DFT (r2SCAN) gives GeZrO4 (#65) a cell volume per atom of 11.1 Å^3/atom. In experiments on GeZrO4 (I41/a), the volume is 10.41 Å³/atom (diffraction).
SCAN predicts that tetragonal SrTiO3 (#140) has a cell volume per atom of 11.9 Å^3/atom. In the lab, it shows a volume of 11.84 Å³/atom (diffraction).
DFT (PBE) gives Pt4GeSi3 (#6) a cell volume per atom of 15.8 Å^3/atom.
PET-OMAD-S (machine-learned potential) predicts that HfTiC2 (P3m1) has a cell volume per atom of 13.4 Å^3/atom.
PET-OMAD-S (machine-learned potential) gives B1 YSe a cell volume per atom of 23.0 Å^3/atom. When it is measured, the volume is 23.19 Å³/atom (diffraction).
CHGNet 0.3.0 (machine-learned potential) gives Au3Mg2 (#164) a cell volume per atom of 20.5 Å^3/atom.
DFT (PBEsol) predicts that GeSi2C2Sn (P3m1) has a cell volume per atom of 15.3 Å^3/atom.
PET-MAD-S 1.6 (machine-learned potential) predicts that ZrHf2Nb2N5 (Imm2) has a cell volume per atom of 11.5 Å^3/atom.
PET-OMAD-S (machine-learned potential) gives SnSi2CGe2 (Imm2) a cell volume per atom of 18.9 Å^3/atom.
PET-OMAD-S+D3(BJ) (machine-learned potential) predicts that ZnS (#44) has a cell volume per atom of 18.7 Å^3/atom. Measurements on ZnS (10-layer polytype, P63mc) find a volume of 19.76 Å³/atom (diffraction).
PBE+D4 gives cubic InP (#216) a cell volume per atom of 25.8 Å^3/atom. In the lab, it shows a volume of 25.03 Å³/atom (diffraction).
DFT (r2SCAN) predicts that ThSiO4 (#141) has a cell volume per atom of 13.5 Å^3/atom. When ThSiO4 (I41/amd) is measured, the volume is 13.39 Å³/atom (diffraction).
rev-vdW-DF2 gives WSeTe (Imm2) a cell volume per atom of 23.4 Å^3/atom.
DFT (PBEsol) predicts that Si2CGe (#156) has a cell volume per atom of 15.1 Å^3/atom.
PET-OMat-S (machine-learned potential) gives Fe2SnSi (#187) a cell volume per atom of 15.4 Å^3/atom.
SevenNet-0 (machine-learned potential) predicts that MgCd3Se2Te2 (#156) has a cell volume per atom of 32.3 Å^3/atom.
PET-OMAD-S+D3(BJ) (machine-learned potential) predicts that CdMgTe2 (#115) has a cell volume per atom of 32.5 Å^3/atom.
DFT (LDA) gives schiavinatoite (BNbO4) a cell volume per atom of 8.6 Å^3/atom. In the lab, it shows a volume of 8.81 Å³/atom (diffraction).
DFT (PBEsol) predicts that Mg6SbP2As (C2/m) has a cell volume per atom of 23.4 Å^3/atom.
DFT (PBEsol) gives Al7Ga (Fm-3m) a cell volume per atom of 16.1 Å^3/atom.
DFT (PBE) predicts that InAlN2 (#31) has a cell volume per atom of 13.1 Å^3/atom.
MACE-MPA-0 (machine-learned potential) gives TaP4 (#123) a cell volume per atom of 16.8 Å^3/atom.
DFT (PBE) gives Zn3PbSn2As5P (#24) a cell volume per atom of 26.2 Å^3/atom.
PET-OMat-S (machine-learned potential) predicts that Cs2Rb (#69) has a cell volume per atom of 108.1 Å^3/atom.